Simulation summary

formula	space group	case	lab value	method	result
GeW2Si3O14	P2	-	-	r²SCAN	mean atomic volume 15.4 A^3/atom
KBa7Sc4Nb4O24(100) surface	P-43m	-	-	r²SCAN	specific surface energy 1.07 J/m2
chalcopyrite MgSnSb2	-	-	-	r²SCAN+rVV10	ρ_calc 4.68 g/cm3; ΔE vs. competing phases 22 meV per atom; E_coh 2.91 eV per atom
Pu4Ge3	I-43d	-	-	r²SCAN	calculated energy band gap 0.00 eV
NaCa4Ag2Te6	R-3m	-	-	r²SCAN	magnetic moment per atom 0.00 μB per atom
PaIr3	Pm-3m	(211) surface	-	r²SCAN	specific surface energy 2.63 J/m2
Sc2Rh3Bi2	I4/mmm	(001) surface	-	r²SCAN	E_ad (intact H2O, r2SCAN) -0.11 eV
Sr6Nb7O21	R-3	-	-	r²SCAN	mean atomic volume 13.3 A^3/atom
Cm3TaO7	C2221	-	-	r²SCAN	calculated energy band gap 2.97 eV
CoNi3Pt2(0001) surface	P-3m1	slab: large	-	r²SCAN	r²SCAN adsorption energy of O -0.47 eV
VIr4Be3(212) surface	Pmmn	-	-	r²SCAN	work function φ 5.19 eV
N-phase sodium niobate	-	-	volume 11.93 Å³/atom (84 K, diffraction)	HSE06+D3	mean atomic volume 11.6 A^3/atom
Cu5CdSi8O20(OH)4	P1	-	-	r²SCAN+U+rVV10	calculated energy band gap 2.38 eV
silver tetrachloropalladate	P4/ncc	-	-	r²SCAN	ΔH_f -0.64 eV per atom
Ba2Ca3Si2N6	P-1	-	-	r²SCAN+U ΔSCF, scaled to measurement	estimated position of the lowest-energy 4f–5d absorption of trivalent cerium 1.65 eV
ZnAl2SnAs4	I-42m	(211) surface	-	r²SCAN+rVV10	specific surface energy 0.99 J/m2